Compound & Space group & Case & Theory & Result & lab value \\
\hline
CaZn & Cmcm & - & DFT-PBEsol & square-wire resistivity ρ (w = 8 nm, T = 300 K) 18.0 micro-ohm cm & - \\
β-indium(II) selenide & - & start: r²SCAN & G0W0 from r2SCAN & lowest direct r2SCAN+G0W0 bandgap 1.47 eV; direct QP gap minus fundamental QP gap (G_0W_0 from r2SCAN) 0.00 eV & band gap = 1.27 eV (300 K, optical absorption) \\